DFT results

formula & space group & theory & volume [Å³/atom] & observed \\
\hline
VCr$_3$Al$_5$ & Imm2 & DFT (PBEsol) & 13.7 & - \\
Hf$_5$C$_4$N & C2/m & DFT (PBEsol) & 12.1 & - \\
CsRbOsO4 & I-4 & PBEsol0 & 26.4 & - \\
Ta$_3$Mo$_2$Fe & P4/mmm & EAM (force field) & 15.9 & - \\
ZrPd3 & I4/mmm & DFT-LDA & 15.4 & ZrPd3 (P63/mmc): volume 15.74 Å³/atom (diffraction) \\
Sc5Sb4S & I4/mmm & PET-OMAD-S (machine-learned potential) & 23.0 & - \\
Zr$_3$Ni$_4$Si$_4$ & Immm & DFT (PBEsol) & 14.0 & - \\
TaNbSe$_8$ICl & P1 & r2SCAN+D3(BJ) & 25.6 & - \\
PdPt3S8 & C2/m & PET-OMat-S (machine-learned potential) & 18.1 & - \\
TaWCo$_4$ & P6$_3$mc & DFT (PBEsol) & 11.9 & - \\
ZrTi$_2$V$_6$Mn$_3$ & Immm & hybrid DFT (HSE06) & 13.5 & - \\
Ti$_3$NbMo$_5$ & Imm2 & DFT (r2SCAN) & 16.1 & - \\